PBE0@PBE run on BaSnF4 (P4/nmm), sheet, 2 layers finished: calculated direct gap Eg,dir = 5.167 eV
PBE run on GeSi₂ (P3̄m1) finished: calculated direct gap Eg,dir = 1.185 eV
PBE+D3 run on Sn4SSe7 (Pm), sheet, 2 layers finished: calculated direct gap Eg,dir = 0.710 eV
HSE06@PBE run on Bi₃SbTe₆ (Cm), 2D sheet, 2 monolayers finished: calculated direct gap Eg,dir = 0.803 eV
PBEsol run on In₃NP₂ (P3m1), (112̄0)-oriented surface, 5.9 Å thin film finished: calculated direct gap Eg,dir = 0.768 eV
PBE0@PBE run on Li4AlTaO6 (Amm2) finished: calculated direct gap Eg,dir = 6.320 eV
HSE06@PBE run on 1T-HfSe₂ finished: calculated direct gap Eg,dir = 2.261 eV; vs lab value: smallest direct gap 2.02 eV (1T, reflectivity)
HSE06@PBE run on Cd₃ZnS₂Se₂ (Cm) finished: calculated direct gap Eg,dir = 1.578 eV
PBE run on SrCaGe (Pnma), (001)-oriented surface, 18.4 Å thin film finished: calculated direct gap Eg,dir = 0.169 eV
HSE06@PBE run on WMoSe4 (Pmma), sheet, 3 layers finished: calculated direct gap Eg,dir = 1.668 eV; vs lab value: bulk WMoSe4 (alloy, P63/mmc): smallest direct gap 1.6 eV (80 K, reflectance)
HSE06 run on W₂Se₃Te (P2₁/m) finished: calculated direct gap Eg,dir = 1.431 eV
HSE06 run on KBiS₂ (R3̄m) finished: calculated direct gap Eg,dir = 2.468 eV; vs lab value: KBiS2 (alloy, Fm-3m): band gap 1.23 eV (diffuse reflectance)
PBEsol run on NaCl-type KI, (001)-oriented surface, 17.5 Å thin film finished: calculated direct gap Eg,dir = 3.967 eV; vs lab value: bulk KI (Fm-3m): band gap 6.32 eV (from Wannier series limit, n=1 and 2 lines, optical exciton series)
HSE06@PBE run on W₂MoS₆ (Cm), 2D sheet, 1 monolayer finished: calculated direct gap Eg,dir = 2.449 eV
GLLB-SC run on CoSbO₄ (Imma) finished: calculated direct gap Eg,dir = 2.842 eV
HSE06 run on AlN (F-43m), (110) surface, 6.2 Å film finished: calculated direct gap Eg,dir = 3.948 eV; vs lab value: AlN (F-43m): smallest direct gap 5.93 eV (film, spectroscopic ellipsometry)